alpha-HC(NH2)2SnI3 (space group Amm2) was studied in DFT-HSE06, where its calculated lowest direct bandgap equals 1.24 eV.
Cs3Bi (space group Fm-3m, #225) was studied in DFT-HSE06, where its calculated lowest direct bandgap equals 1.40 eV.
Within DFT-HSE06, Li5AsSe4Br2 (space group Amm2) is found to have a calculated lowest direct bandgap of 2.31 eV, a mass density of 3.57 g/cc and a formation energy ΔE_cp relative to the most competing phases of 16 meV per atom.
When MgSnN2 (alloy, Fm-3m) is measured, the band gap is 2.3 eV. MgSnN2 (space group I-42d, #122) was studied in DFT-HSE06, where its calculated lowest direct bandgap equals 2.23 eV, its mass density equals 5.13 g/cc and its formation energy ΔE_cp relative to the most competing phases equals 24 meV per atom.
Within DFT-HSE06, CaTiN2 (space group P63/mmc, #194) is found to have a calculated lowest direct bandgap of 2.04 eV.
KGe2I5 (space group I4/mcm, #140) was studied in DFT-HSE06, where its calculated lowest direct bandgap equals 1.92 eV.
When Sr3SiO (Pnma) is measured, the band gap is 0.84 eV (powder, diffuse reflectance). Within DFT-HSE06, Sr3SiO (space group R-3c) is found to have a calculated lowest direct bandgap of 0.63 eV, a mass density of 4.00 g/cc and a formation energy ΔE_cp relative to the most competing phases of -12 meV per atom.
Within DFT-r2SCAN, TiNbO3N (space group P-1, #2) is found to have a calculated lowest direct bandgap of 2.32 eV.
Within DFT-HSE06, BaS2 (space group C2/c, #15) is found to have a calculated lowest direct bandgap of 2.75 eV.
Within DFT-HSE06, Cs2CuInCl6 (space group R3m) is found to have a calculated lowest direct bandgap of 2.50 eV.
(NO2)H3F4 (space group R3, #146) was studied in rev-vdW-DF2, where its calculated lowest direct bandgap equals 3.27 eV.
Within DFT-HSE06, NaYTiO4 (space group Pnma, #62) is found to have a calculated lowest direct bandgap of 4.41 eV.
RbNa(IO3)2 (space group Pc, #7) was studied in DFT-HSE06, where its calculated lowest direct bandgap equals 4.22 eV.
In the lab, La2Sn2O7 (Fd-3m) shows a band gap of 4.3 eV (pyrochlore). Within DFT-r2SCAN, La2Sn2O7 (space group Fd-3m, #227) is found to have a calculated lowest direct bandgap of 3.52 eV.
Within DFT-HSE06, Al2CTe (space group I-42d, #122) is found to have a calculated lowest direct bandgap of 1.38 eV.
HgPSe2S (space group P-1, #2) was studied in DFT-HSE06, where its calculated lowest direct bandgap equals 2.02 eV.
Within DFT-HSE06, GaGe3Te (space group R-3m, #166) is found to have a calculated lowest direct bandgap of 0.74 eV.
Within DFT-HSE06, K3TlF4 (space group I4/mmm, #139) is found to have a calculated lowest direct bandgap of 5.43 eV, a mass density of 4.06 g/cc and a formation energy ΔE_cp relative to the most competing phases of 17 meV per atom.
Within r2SCAN+rVV10, CsNa2P (space group Fm-3m) is found to have a calculated lowest direct bandgap of 1.62 eV.
SrCaZnBiAs (space group Cmc21, #36) was studied in DFT-HSE06, where its calculated lowest direct bandgap equals 0.54 eV, its mass density equals 5.53 g/cc and its formation energy ΔE_cp relative to the most competing phases equals 16 meV per atom.
LuAgCd2Se4 (space group P3m1) was studied in DFT-HSE06, where its calculated lowest direct bandgap equals 1.76 eV.
Within DFT-HSE06, Ba2ScPaO6 (space group R-3, #148) is found to have a calculated lowest direct bandgap of 5.44 eV.
LiBaLuF6 (space group P312) was studied in DFT-HSE06, where its calculated lowest direct bandgap equals 8.83 eV.
In experiments on BiTaO4 (P-1), the band gap is 2.77 eV (powder, UV-visible diffuse reflectance). BiTaO4 (space group P-1, #2) was studied in DFT-HSE06, where its calculated lowest direct bandgap equals 4.20 eV.